Simulation summary

compound  space group  system  functional  remark  result  measured
In4Ga2As3Sb3  No. 156  -  DFT-r2SCAN  -  a 4.382 Å; c lattice constant 21.58 Å  -
In2Ga5P7  No. 8  substitutional tin impurity at the indium site (site 2 of 2), site fraction 1/4  DFT-r2SCAN  -  a 13.11 Å; unit-cell edge length b 3.942 Å; c lattice constant 11.90 Å; mean distance between the dopant and its 4 nearest neighbours 2.568 Å; ΔV_atom/V_atom 0.655 %  -
SrY2Ag2Al7  No. 166  -  DFT-r2SCAN  -  a 5.613 Å; c lattice constant 26.52 Å  -
RbSn2Br5  No. 140  -  DFT-HSE06  -  a 8.514 Å; c lattice constant 15.38 Å; ρ_calc 4.304 g/cm³; nearest-neighbor distance averaged over all atoms 2.894 Å; average distance from Rb to its 10 nearest neighbors 3.718 Å  a = 8.433, c = 14.735 Å (tetragonal, (NH4)Pb2Br5 type, 295 K, neutron powder diffraction)
cubic Li2S  -  substitutional cadmium impurity at the lithium site, site fraction 1/32  DFT-r2SCAN  -  a 5.739 Å; mean distance between the dopant and its 4 nearest neighbours 2.719 Å; ΔV_atom/V_atom 2.949 %  -
Na2LaYSe4  No. 10  -  DFT-r2SCAN  -  a 7.348 Å; unit-cell edge length b 4.250 Å; c lattice constant 7.370 Å  -
GeSi7C2  No. 160  -  DFT-r2SCAN  -  a 3.573 Å; c lattice constant 44.48 Å  -
NbMoS4  No. 8  -  r²SCAN+D3(BJ)  -  a 12.14 Å; unit-cell edge length b 3.259 Å; c lattice constant 5.657 Å; ρ_calc 4.764 g/cm³; nearest-neighbor distance averaged over all atoms 2.418 Å; conventional unit cell angle β 99.06 deg  -
Pb3SSeTe  No. 11  -  DFT-r2SCAN  -  a 8.652 Å; unit-cell edge length b 4.404 Å; c lattice constant 11.01 Å  -
BaCuAs  No. 109  -  DFT-r2SCAN  -  a 4.465 Å; c lattice constant 14.99 Å; ρ_calc 6.133 g/cm³; nearest-neighbor distance averaged over all atoms 2.780 Å; separation of the closest pair of atoms 2.507 Å  -
wurtzite CdS  -  substitutional nickel impurity at the cadmium site, site fraction 1/18  DFT-r2SCAN  -  a 4.140 Å; c lattice constant 6.712 Å; mean distance between the dopant and its 4 nearest neighbours 2.306 Å; ΔV_atom/V_atom -1.925 %  -
Ce2Fe12Co5  No. 166  -  DFT-PBEsol  doubtful  a 8.165 Å; c lattice constant 12.40 Å  -
Sc3Cu4Ge4  No. 12  substitutional manganese impurity at the scandium site (6-fold site), site fraction 1/9  DFT-r2SCAN  -  a 7.633 Å; unit-cell edge length b 13.22 Å; c lattice constant 4.011 Å; mean distance between the dopant and its 6 nearest neighbours 2.805 Å; ΔV_atom/V_atom -0.494 %  -
CdP2  No. 33  substitutional nickel impurity at the phosphorus site (site 2 of 2), site fraction 1/16  DFT-r2SCAN  -  a 9.814 Å; unit-cell edge length b 5.374 Å; c lattice constant 5.292 Å; mean distance between the dopant and its 2 nearest neighbours 2.094 Å; ΔV_atom/V_atom -0.579 %  -
GaAl3N2As2  P3m1  P substituting for As (next to 4 Al), 1 in 8  DFT-r2SCAN  -  a 3.548 Å; c lattice constant 11.82 Å; mean distance between the dopant and its 4 nearest neighbours 2.299 Å; ΔV_atom/V_atom -0.789 %  -
Na2BiSbO4  No. 5  substitutional nitrogen impurity at the oxygen site (3-fold site), site fraction 1/16  DFT-r2SCAN  -  a 7.482 Å; unit-cell edge length b 7.371 Å; c lattice constant 5.740 Å; mean distance between the dopant and its 3 nearest neighbours 2.240 Å; ΔV_atom/V_atom 0.176 %  -
D019 MoCo3  P63/mmc  Ag substituting for Co, 1 in 18  DFT-r2SCAN  -  a 5.089 Å; c lattice constant 4.167 Å; mean distance between the dopant and its 12 nearest neighbours 2.609 Å; ΔV_atom/V_atom 2.920 %  -
NbAu2  No. 191  substitutional silver impurity at the niobium site, site fraction 1/9  DFT-r2SCAN  -  a 4.671 Å; c lattice constant 2.753 Å; mean distance between the dopant and its 14 nearest neighbours 3.010 Å; ΔV_atom/V_atom 0.750 %  -
BiRu3O6  R3  -  DFT-r2SCAN  -  a 5.535 Å; c lattice constant 13.00 Å  -
Sc3Zn4Si2  P31m  Ga substituting for Si, 1 in 6  DFT-r2SCAN  -  a 6.481 Å; c lattice constant 4.086 Å; mean distance between the dopant and its 9 nearest neighbours 2.717 Å; ΔV_atom/V_atom 0.628 %  -
CoZnSn  -  film, in (100) orientation,, around 10 Å in thickness, indices relative to the ordered structure's axes  DFT-PBEsol  -  a 5.020 Å; unit-cell edge length b 5.020 Å; nearest-neighbor distance averaged over all atoms 2.453 Å; thickness between the outermost atoms 8.620 Å  -
Ge4STe3  No. 8  -  DFT-HSE06  -  a 23.91 Å; unit-cell edge length b 8.107 Å; c lattice constant 4.368 Å  -
Al2AsSb  No. 6  substitutional cadmium impurity at the aluminum site (site 5 of 6), 16.7% Cd doping  DFT-r2SCAN  -  a 7.243 Å; unit-cell edge length b 4.158 Å; c lattice constant 10.56 Å; mean distance between the dopant and its 4 nearest neighbours 2.755 Å; ΔV_atom/V_atom 1.591 %  -
Nb2WSi6  C222  -  DFT-r2SCAN  -  a 4.720 Å; unit-cell edge length b 8.247 Å; c lattice constant 6.531 Å  -
La2PbTiO6  No. 146  substitutional phosphorus impurity at the oxygen site (site 1 of 2), site fraction 1/24  DFT-PBEsol  -  a 5.940 Å; c lattice constant 15.48 Å; average nearest-neighbor distance at the doped site 2.337 Å; ΔV_atom/V_atom 3.580 %  -
Hf2Zr2NbS10  No. 156  -  r²SCAN+D3(BJ)  -  a 3.599 Å; c lattice constant 29.27 Å  -
Ga3AlN2As2  No. 6  -  DFT-r2SCAN  -  a 5.982 Å; unit-cell edge length b 3.546 Å; c lattice constant 6.194 Å  -
K2PbHgCl6  No. 146  substitutional strontium impurity at the potassium site (site 2 of 2), site fraction 1/6  DFT-r2SCAN  -  a 7.553 Å; c lattice constant 19.29 Å; mean distance between the dopant and its 6 nearest neighbours 2.916 Å; ΔV_atom/V_atom 3.222 %  -
ScPt6Zn  P4/mmm  -  DFT-r2SCAN  -  a 3.943 Å; c lattice constant 7.844 Å  -
In5GaP2Sb4  No. 25  substitutional cadmium impurity at the indium site (site 4 of 5), site fraction 1/10  DFT-r2SCAN  -  a 4.356 Å; unit-cell edge length b 4.412 Å; c lattice constant 19.12 Å; mean distance between the dopant and its 4 nearest neighbours 2.778 Å; ΔV_atom/V_atom -0.537 %  -
ScTiMn4  F-43m  Zr substituting for Sc, 1 in 4  DFT-r2SCAN  doubtful  a 6.892 Å; mean distance between the dopant and its 16 nearest neighbours 2.901 Å; ΔV_atom/V_atom 0.677 %  -
CdZn2Te3  No. 20  -  DFT-r2SCAN  -  a 6.280 Å; unit-cell edge length b 18.71 Å; c lattice constant 6.261 Å  -